r²SCAN gives Sc₂CuPd intermetallic (space group Fm3̄m) a density of 6.176 g/cm³, a mean distance to the nearest neighbour of 2.831 Å, a lattice constant a of 6.538 Å and a mean distance from the Cu site to its 8 nearest neighbours of 2.831 Å.
r²SCAN predicts that Ti₃Mo intermetallic (space group Amm2) has a density of 5.974 g/cm³, a mean distance to the nearest neighbour of 2.646 Å, a lattice constant a of 8.750 Å, a lattice constant b of 3.109 Å, a lattice constant c of 4.896 Å and a mean distance from the Mo site to its 14 nearest neighbours of 2.923 Å.
HSE06 predicts that Na₃TaS₂Se₂ (space group Fmm2) has a density of 3.916 g/cm³, a mean distance to the nearest neighbour of 2.550 Å, a lattice constant a of 9.597 Å, a lattice constant b of 11.04 Å, a lattice constant c of 7.557 Å and a mean distance from the Ta site to its 4 nearest neighbours of 2.341 Å.
In the lab, Ni5Al3 (Cmmm) shows a density of 6.7 g/cm³. PBEsol predicts that Ni₅Al₃ intermetallic (space group Cmmm) has a density of 6.860 g/cm³, a mean distance to the nearest neighbour of 2.456 Å, a lattice constant a of 5.235 Å, a lattice constant b of 10.39 Å, a lattice constant c of 3.333 Å and a mean distance from the Ni site to its first shell of neighbours of 2.596 Å.
r²SCAN gives HfPb3O8 (space group Immm) a density of 9.393 g/cm³, a mean distance to the nearest neighbour of 2.115 Å, a lattice constant a of 6.733 Å, a lattice constant b of 6.977 Å, a lattice constant c of 6.986 Å and a mean distance from Pb to its 6 nearest neighbours of 2.172 Å.
r²SCAN gives BaCaCuGe (space group R3m) a density of 3.957 g/cm³, a mean distance to the nearest neighbour of 2.838 Å, a lattice constant a of 4.312 Å, a lattice constant c of 24.52 Å and a mean distance from the Ge site to its 3 nearest neighbours of 2.490 Å.
PBEsol predicts that ZrNBr (space group P4/nmm) has a density of 5.256 g/cm³, a mean distance to the nearest neighbour of 2.445 Å, a lattice constant a of 3.680 Å, a lattice constant c of 8.638 Å and a mean distance from the Zr site to its 4 nearest neighbours of 2.099 Å.
r²SCAN+rVV10 predicts that Hf₂SSe₃ (space group P3̄m1) has a density of 7.048 g/cm³, a mean distance to the nearest neighbour of 2.617 Å, a lattice constant a of 7.438 Å, a lattice constant c of 6.156 Å and a mean distance from the Hf site to its 6 nearest neighbours of 2.637 Å.
In experiments on YPd2Si2 (I4/mmm), a = 4.128, c = 9.857 Å (powder, X-ray diffraction). PBEsol gives YPd₂Si₂ (yttrium palladium silicide) (space group I4/mmm) a density of 7.144 g/cm³, a mean distance to the nearest neighbour of 2.526 Å, a lattice constant a of 4.096 Å, a lattice constant c of 9.916 Å and a mean distance from the Y site to its 16 nearest neighbours of 3.168 Å.
r²SCAN gives SnCSi₃ (space group Cm) a density of 3.977 g/cm³, a mean distance to the nearest neighbour of 2.067 Å, a lattice constant a of 12.37 Å, a lattice constant b of 3.672 Å, a lattice constant c of 9.008 Å and a β of the conventional cell of 118.6 °.
In experiments on unstrained NbIr3 (L12, Pm-3m), the density is 18.8 g/cm³. r²SCAN gives NbIr₃ intermetallic (space group Pm3̄m) (uniaxially strained by +3% along [110]) a density of 18.45 g/cm³, a mean distance to the nearest neighbour of 2.751 Å, a shortest distance from Ir to its first shell of neighbours of 2.751 Å, a longest distance from Ir to its first shell of neighbours of 2.840 Å and a mean transverse strain of -0.656 %.
PBEsol predicts that Cu3Al (space group Imm2) has a density of 7.499 g/cm³, a mean distance to the nearest neighbour of 2.518 Å, a lattice constant a of 2.734 Å, a lattice constant b of 8.271 Å, a lattice constant c of 4.263 Å and a mean distance from the Cu site to its 12 nearest neighbours of 2.580 Å.
r²SCAN predicts that BeCd₃S₄ (beryllium cadmium sulfide) (space group P4̄3m) ((001)-plane biaxial strain: -0.5%) has a density of 4.466 g/cm³, a mean distance to the nearest neighbour of 2.296 Å, a shortest distance from Cd to its first shell of neighbours of 2.533 Å, a longest distance from Cd to its first shell of neighbours of 2.535 Å and a strain normal to the (001) plane of 0.645 %.
r²SCAN predicts that ScNi₄Al intermetallic (space group Cmmm) has a density of 6.531 g/cm³, a mean distance to the nearest neighbour of 2.437 Å, a lattice constant a of 4.804 Å, a lattice constant b of 8.163 Å, a lattice constant c of 3.977 Å and a mean distance from the Al site to its 8 nearest neighbours of 2.397 Å.
r²SCAN gives NiAg2In (space group I4/mmm) a density of 9.890 g/cm³, a mean distance to the nearest neighbour of 2.771 Å, a lattice constant a of 3.918 Å, a lattice constant c of 8.512 Å and a mean distance from the Ni site to its 12 nearest neighbours of 2.852 Å.
r²SCAN predicts that KAg2 (space group Imma) has a density of 5.321 g/cm³, a mean distance to the nearest neighbour of 3.013 Å, a lattice constant a of 4.887 Å, a lattice constant b of 8.158 Å, a lattice constant c of 7.979 Å and a mean distance from the Ag site to its 4 nearest neighbours of 2.837 Å.
r²SCAN gives TiZrTa₂Si₂ (titanium zirconium tantalum silicide) (space group I4mm) a density of 8.876 g/cm³, a mean distance to the nearest neighbour of 2.700 Å, a lattice constant a of 3.801 Å, a lattice constant c of 14.43 Å and a mean distance from the Ti site to its 5 nearest neighbours of 2.744 Å.
r²SCAN predicts that Zr₃P₄ (zirconium phosphide) (space group I4̄3d) has a density of 5.371 g/cm³, a mean distance to the nearest neighbour of 2.701 Å, a lattice constant a of 7.893 Å and a mean distance from the P site to its 9 nearest neighbours of 2.811 Å.
r²SCAN predicts that CdZn3S4 (space group P-4m2) has a density of 4.337 g/cm³, a mean distance to the nearest neighbour of 2.365 Å, a lattice constant a of 3.878 Å, a lattice constant c of 11.12 Å and a mean distance from the S site to its 4 nearest neighbours of 2.388 Å.
r²SCAN predicts that Sn2Ge9C (space group P3m1) has a density of 5.429 g/cm³, a mean distance to the nearest neighbour of 2.382 Å, a lattice constant a of 4.013 Å, a lattice constant c of 19.80 Å and a mean distance from the C site to its 4 nearest neighbours of 2.281 Å.
r²SCAN gives Pd₃Pt intermetallic (space group I4/mmm) a density of 14.26 g/cm³, a mean distance to the nearest neighbour of 2.764 Å, a lattice constant a of 3.921 Å, a lattice constant c of 7.791 Å and a mean distance from the Pd site to its 12 nearest neighbours of 2.767 Å.
r²SCAN predicts that TaTi₃C₂N₂ (space group P4/mmm) has a density of 7.744 g/cm³, a mean distance to the nearest neighbour of 2.155 Å, a lattice constant a of 4.329 Å, a lattice constant c of 4.310 Å and a mean distance from the Ta site to its 6 nearest neighbours of 2.161 Å.
r²SCAN predicts that AgVGe (space group P4/nmm) has a density of 7.824 g/cm³, a mean distance to the nearest neighbour of 2.593 Å, a lattice constant a of 3.888 Å, a lattice constant c of 6.500 Å and a mean distance from the Ag site to its 9 nearest neighbours of 2.836 Å.
HSE06 gives BaYNO (space group P4/mmm) a density of 5.933 g/cm³, a mean distance to the nearest neighbour of 2.556 Å, a lattice constant a of 3.615 Å, a lattice constant c of 5.488 Å and a mean distance from the Ba site to its 6 nearest neighbours of 2.619 Å.
r²SCAN predicts that ZnMn₃Te₄ (zinc manganese telluride) (space group R3m) (remark: not the ground state) has a density of 4.895 g/cm³, a mean distance to the nearest neighbour of 2.718 Å, a lattice constant a of 4.455 Å, a lattice constant c of 43.86 Å and a mean distance from the Mn site to its 4 nearest neighbours of 2.747 Å.
r²SCAN predicts that Rb₄AuI₂Cl (space group P2/m) has a density of 3.852 g/cm³, a mean distance to the nearest neighbour of 3.478 Å, a lattice constant a of 8.683 Å, a lattice constant b of 5.008 Å, a lattice constant c of 8.702 Å and a β of the conventional cell of 109.4 °.
r²SCAN gives CaYRh2 (space group Fm-3m) a density of 7.090 g/cm³, a mean distance to the nearest neighbour of 2.942 Å, a lattice constant a of 6.794 Å and a mean distance from the Rh site to its 8 nearest neighbours of 2.942 Å.
r²SCAN gives Ti₃As₄ (titanium arsenide) (space group I4̄3d) a density of 6.234 g/cm³, a mean distance to the nearest neighbour of 2.645 Å, a lattice constant a of 7.788 Å and a mean distance from the Ti site to its 8 nearest neighbours of 2.696 Å.
r²SCAN gives Be₃Mn₃Se₄Te₂ (space group P3m1) (remark: not the ground state) a density of 4.584 g/cm³, a mean distance to the nearest neighbour of 2.407 Å, a lattice constant a of 3.950 Å, a lattice constant c of 20.46 Å and a mean distance from the Be site to its 4 nearest neighbours of 2.372 Å.
HSE06 predicts that Au2CdSiS3Te (space group Cm) has a density of 6.431 g/cm³, a mean distance to the nearest neighbour of 2.303 Å, a lattice constant a of 8.437 Å, a lattice constant b of 7.959 Å, a lattice constant c of 7.146 Å and a β of the conventional cell of 125.3 °.
r²SCAN predicts that Ti₇Au intermetallic (space group P4/mmm) has a density of 6.449 g/cm³, a mean distance to the nearest neighbour of 2.851 Å, a lattice constant a of 5.809 Å, a lattice constant c of 4.060 Å and a mean distance from the Ti site to its first shell of neighbours of 3.001 Å.
r²SCAN predicts that Pt₃Cd intermetallic (space group Cmmm) has a density of 18.10 g/cm³, a mean distance to the nearest neighbour of 2.812 Å, a lattice constant a of 5.776 Å, a lattice constant b of 7.798 Å, a lattice constant c of 2.842 Å and a mean distance from the Cd site to its 12 nearest neighbours of 2.829 Å.